Computed values

formula	space group	experiment	functional	volume [Å³/atom]
rhombohedral K9Na3HgBe5F24	R3, no. 146	-	r²SCAN	14.5
B1 HoS	-	volume = 20.10 Å³/atom (diffraction)	r²SCAN	20.5
cubic Li4In3AlGe4	P-43m, no. 215	-	r2SCAN+rVV10	19.8
tetragonal SrCuAsF	P4/nmm, no. 129	-	r2SCAN+rVV10	17.8
monoclinic Ca5Co2Sc2O12	C2, no. 5	-	r2SCAN+U	12.2
Tl2SrTe2	P4/nmm	-	rev-vdW-DF2	35.2
Ti3Re6Al	Amm2	-	PBEsol	14.6
Zr2CI2	P-3m1	-	r2SCAN+D4	23.2
triclinic Rb3Ba2W2O8(AsO4)	P-1, no. 2	-	r2SCAN0	20.9
orthorhombic Cs2Cd2ZnSnSb4	C222, no. 21	-	HSE06	38.9
orthorhombic Li2V2SeS3	Pmc2_1, no. 26	-	r2SCAN+rVV10	15.4
orthorhombic BaMg2BiSb	Pnma, no. 62	-	r²SCAN	32.7
ZnSiAs2	Pna21	-	HSE06	21.7
tetragonal ordered Sn0.75Ge0.25	P-4m2, no. 115	-	r²SCAN	32.1
rhombohedral PtSeS	R3m, no. 160	-	r2SCAN+D4	21.3
filled Re3B-type V3PN	-	-	PBEsol	10.8